Simulation summary

[r2SCAN+rVV10] Bi2GeO5 [Cmc21]: cell volume per atom = 14.4 A^3/atom; vs observed: volume 14.46 Å³/atom (diffraction)
[rev-vdW-DF2] LaAuBi2 [P4/nmm, No. 129]: cell volume per atom = 27.8 A^3/atom
[r2SCAN] Mg2Ag5Ga3 [C2/c, No. 15]: cell volume per atom = 17.6 A^3/atom
[r2SCANh] Lu7YTa8O32 [C2]: cell volume per atom = 11.9 A^3/atom
[r2SCAN+rVV10] Pd7B3 [P63mc, No. 186]: cell volume per atom = 12.2 A^3/atom
[r2SCAN] Ge15TaTe8Se8 [P1, No. 1]: cell volume per atom = 25.8 A^3/atom
[r2SCAN+U] KMn5(SeO3)6 [C2/c, No. 15]: cell volume per atom = 14.6 A^3/atom
[r2SCANh] Zn16Ti5Ge3O32 [C2/m], no spin: cell volume per atom = 10.6 A^3/atom
[r2SCAN] AuScS2 [R-3m, No. 166]: cell volume per atom = 22.8 A^3/atom
[r2SCAN] anti-K2NiF4-type Ca4Sb2O: cell volume per atom = 25.5 A^3/atom; vs observed: volume 25.53 Å³/atom (diffraction)
[r2SCAN] BiGaO3 [Pcca]: cell volume per atom = 13.9 A^3/atom
[r2SCAN] CaMg2Pt [Cmcm, No. 63]: cell volume per atom = 22.7 A^3/atom